formula; space group; case; theory; remark; result; expt.
BaSe2S; P-42_1m; -; B1WC; -; "calculated widest DOS gap near the Fermi level EF 2.029 eV; calculated occupied-unoccupied gap 2.029 eV"; -
Ag2BeSiSe4; I-4; Mn_Ag center (site 1 of 2), 6.25% Mn-doped; r2SCANh; -; "calculated widest DOS gap near the Fermi level EF 2.099 eV; net magnetic moment of the simulation cell (spin only) 5.997 μB; maximum atom-resolved spin moment 4.455 μB"; -
CdHgZn2S4; I-4; -; DD-PBE0; -; "calculated widest DOS gap near the Fermi level EF 1.920 eV; calculated occupied-unoccupied gap 1.920 eV"; -
AgCaSeCl; R-3m; Mg_Ag center, on 1 of 8 sublattice sites; GAM; -; "calculated widest DOS gap near the Fermi level EF 1.782 eV; calculated occupied-unoccupied gap 0.000 eV"; -
rhombohedral AlLaO3; R-3c; As_O center, on 1 of 24 sublattice sites; SCAN+rVV10; -; "calculated widest DOS gap near the Fermi level EF 2.036 eV; calculated occupied-unoccupied gap 0.342 eV"; undoped AlLaO3 (rhombohedral perovskite, R-3c): band gap 5.5 eV (single crystal, 300 K, VUV optical absorption)
ZnHg2CdS4; I-42m; -; AM05; -; "calculated widest DOS gap near the Fermi level EF 0.395 eV; calculated occupied-unoccupied gap 0.395 eV"; -
MnCaOS; Cmc2_1; V_S^{0} center, 32-atom host supercell; HSE; not the ground state; "calculated widest DOS gap near the Fermi level EF 1.861 eV; calculated occupied-unoccupied gap 1.861 eV; net magnetic moment of the simulation cell (spin only) 40 μB; maximum atom-resolved spin moment 4.211 μB"; -
InGa7P8; R3m; Al substituting for Ga (site 3 of 7), 1 in 21; GGA-PBEsol; -; "calculated widest DOS gap near the Fermi level EF 1.128 eV; calculated occupied-unoccupied gap 1.128 eV"; -